- Pt4Pd4Bi(100) surface (I4/mmm), 8.5 Å thick film: HISS theoretical band gap 0.00 eV
- Ir5Pt(101) surface (P4/mmm), 10.6 Å thick film: HISS theoretical band gap 0.00 eV
- Ti5In4Al(101) surface (P4/mmm), 5.8 Å thick film: r2SCAN+SOC theoretical band gap 0.00 eV
- BaSbO3 (C2/m): HSE theoretical band gap 1.42 eV [expt.: BaSbO3 (breathing-distorted cubic perovskite, Fm-3m): smallest direct gap 2.54 eV (powder, 300 K, diffuse reflectance spectroscopy)]